1. Si7CGe6 [P1], neutral Ge vacancy (site 2 of 6), 28-atom cell, from the pure elements: DFT-LDA formation energy 2.43 eV
2. vacancy-ordered double perovskite Rb2SnBr6 [Fm-3m], K substituting for Rb, 1 in 8: r2SCAN meta-GGA lattice constant a 10.74 Å, mean distance from the doped site to its 12 nearest neighbours 3.782 Å, change in volume per atom -0.406 %
3. Janus SnSSe [P3m1], sheet, 2 layers: PBE+D3(BJ) cleavage energy 0.36 J/m2
4. GeSiN2O [Cm], (010) surface, 4.5 Å film: r2SCAN meta-GGA electron affinity 5.38 eV
5. MnMg₃O₄ [C2/m], neutral O vacancy (next to 5 Mg and 1 Mn), 32-atom simulation cell: DFT (PBEsol) mean outward shift of the defect site's first shell of neighbours 0.003 Å, largest shift of a host atom 0.111 Å
6. MoNbS₄ [P-6m2], neutral Mo vacancy, relative to the pure elements, supercell of 24 atoms: PBE+D3(BJ) formation energy 6.84 eV
7. As2Se3 [C2/m]: rev-vdW-DF2 (remark: doubtful: it includes the strain energy of another functional's geometry) formation energy -0.12 eV/atom; vs measured: As2Se3 (P21/c): formation enthalpy -85.9 kJ/mol (at 298 K, by fluorine combustion calorimetry)
8. Heusler SnCo₂Ti (1 1 0) surface, 8.5 Å slab: DFT (PBEsol) work function 4.33 eV
9. 3C-GeC: DFT-LDA theoretical band gap 1.59 eV
10. Ge₂Sc₂S₅ [P-3m1], atomically thin sheet, 2-layer slab: LAK electron affinity 4.77 eV
11. NiCoFe₂ [P4/mmm]: DFT-LDA density of states within about 0.2 eV of the Fermi level 1.253 states/eV per atom, spin polarisation near the Fermi level -74.74 %, largest spin moment on one atom 2.686 μB
12. B₆N₃Sb₂P [P31m]: r2SCAN+SOC density of states within about 0.4 eV of the Fermi level 0.117 states/eV per atom